formula, symmetry, system, functional, remark, result, lab value
ilmenite-type MgGeO3, R-3, "Au substituting for Mg, 1 in 8", B3LYP, -, calculated largest gap near EF 2.301 eV; calculated E_LUMO − E_HOMO 0.000 eV; net spin magnetic moment per cell 1 μB; max. atomic spin moment ms 0.505 μB, "undoped MgGeO3 (Pbca): optical gap = 5.68 eV (polycrystal, 295 K, diffuse reflectance)"
KNa2Cu3P2, R-3m, "neutral P vacancy, 32-atom cell", r²SCAN, -, calculated largest gap near EF 0.745 eV; calculated E_LUMO − E_HOMO 0.000 eV, -
orthorhombic RbTl3I4, Cmmm, "neutral interstitial H atom, 32-atom simulation cell", HSE06, doubtful, calculated largest gap near EF 1.436 eV, -
monoclinic MgZn5S5Se, Pm, -, vdW-DF2, -, calculated largest gap near EF 1.802 eV; calculated E_LUMO − E_HOMO 1.802 eV, -
Pd3ZnO6, Cmmm, "Cu substituting for Zn, 1 in 4", HSE06, -, calculated largest gap near EF 0.988 eV; calculated E_LUMO − E_HOMO 0.988 eV; net spin magnetic moment per cell 1 μB; max. atomic spin moment ms 0.770 μB, -
orthorhombic RbKAlF5, Pmmm, "neutral K vacancy, 32-atom simulation cell", DD-PBE0, -, calculated largest gap near EF 10.44 eV; calculated E_LUMO − E_HOMO 0.184 eV; net spin magnetic moment per cell 1 μB; max. atomic spin moment ms 0.090 μB, -
orthorhombic Fr2TlTaO4, Imm2, -, r2SCAN0, -, calculated largest gap near EF 5.777 eV; calculated E_LUMO − E_HOMO 5.777 eV, -
monoclinic In2Ga2Al3N7, Cm, -, r2SCAN+D3(BJ)-ATM, -, calculated largest gap near EF 1.813 eV; calculated E_LUMO − E_HOMO 1.813 eV, -
GaAl2As3, Pm, "Zn substituting for Al (site 4 of 4), 25% Zn", MN15-L, -, calculated largest gap near EF 1.340 eV; calculated E_LUMO − E_HOMO 0.000 eV, -
ZnTe, P6422, "Rh substituting for Zn, 1 in 12", HSE06, "doubtful: a hybrid seldom loses a moment, so this one has probably kept a false state from its start", calculated largest gap near EF 0.333 eV; calculated E_LUMO − E_HOMO 0.000 eV; net spin magnetic moment per cell 0.000 μB; max. atomic spin moment ms 0.000 μB, undoped ZnTe (F-43m): band gap = 2.39 eV (2 K)
orthorhombic Ni3V2O8, Cmce, "Ga dopant on a vanadium site, on 1 of 4 sublattice sites", HSE06, -, calculated largest gap near EF 0.966 eV; calculated E_LUMO − E_HOMO 0.741 eV; net spin magnetic moment per cell 10 μB; max. atomic spin moment ms 1.691 μB, "undoped Ni3V2O8 (Kagome staircase, Cmce): band gap = 2.29 eV (single crystal, 300 K, optical absorption)"
trigonal InSiTe3, P-31m, "Re dopant on a Si site, dopant: Re, 16.7%", TPSSh, "doubtful: the k-mesh, or the interpolation on it, may be too coarse", calculated largest gap near EF 0.386 eV; calculated E_LUMO − E_HOMO 0.386 eV, -
NiTa2O6, P42/mnm, "Cr substituting for Ni, 1 in 4", HISS, "doubtful: the moment doesn't fit the electron count, so bands are partly filled on this k-mesh", calculated largest gap near EF 3.910 eV; calculated E_LUMO − E_HOMO 0.000 eV; net spin magnetic moment per cell 9 μB; max. atomic spin moment ms 2.831 μB, -
SrO2, Cmcm, "Ba substituting for Sr, 25% Ba", r2SCAN+rVV10, -, calculated largest gap near EF 2.828 eV; calculated E_LUMO − E_HOMO 2.828 eV, -
orthorhombic BaLaNO, Pmc21, "P dopant on a N site, dopant: P, 25%", evGW0@PBEsol, -, calculated largest gap near EF 1.935 eV; calculated E_LUMO − E_HOMO 1.935 eV, -
triclinic In5Al2As7, P1, "Cd dopant on an Al site (site 2 of 2), on 1 of 4 sublattice sites", HSE06, -, calculated largest gap near EF 0.769 eV; calculated E_LUMO − E_HOMO 0.000 eV, -